Formula; Symmetry; measured; Theory; V/N [Å³/atom]
Li3SbSe3; No. 161; -; DFT-r2SCAN; 23.0
CaCu2P2; No. 129; -; DFT-r2SCAN; 15.7
La2Pd6SiB; No. 166; -; DFT-r2SCAN; 18.1
Y3Zr2N4; No. 164; -; r2SCAN+rVV10; 15.1
KPdU2S4; No. 63; -; DFT-r2SCAN; 23.8
ScPO4; P6422; ScPO4 (I41/amd): volume = 10.43 Å³/atom (diffraction); DFT-r2SCAN; 17.8
U2FeAl20; I-42m; -; DFT-r2SCAN; 17.4
C15H14N2O2; No. 2; -; r2SCAN+rVV10; 9.2